First-principles data

Calculations on In₂AlN₃ in P6₃mc with SevenNet-0 (machine-learned potential) yield a volume of 14.2 Å^3/atom. With DFT (LDA), we obtain for Ge₂Si in C2/m (2 GPa) a volume of 20.5 Å^3/atom. When LuSi2 (P6/mmm) is measured, the volume is 16.31 Å³/atom (diffraction). With MACE-MPA-0 (machine-learned potential), we obtain for LuSi2 in P6/mmm a volume of 17.6 Å^3/atom. Calculations on In₂Ga₃AlN₆ in Cm (-3% isotropic strain within the (001) plane) with SevenNet-l3i5 (machine-learned potential) yield a volume of 12.5 Å^3/atom.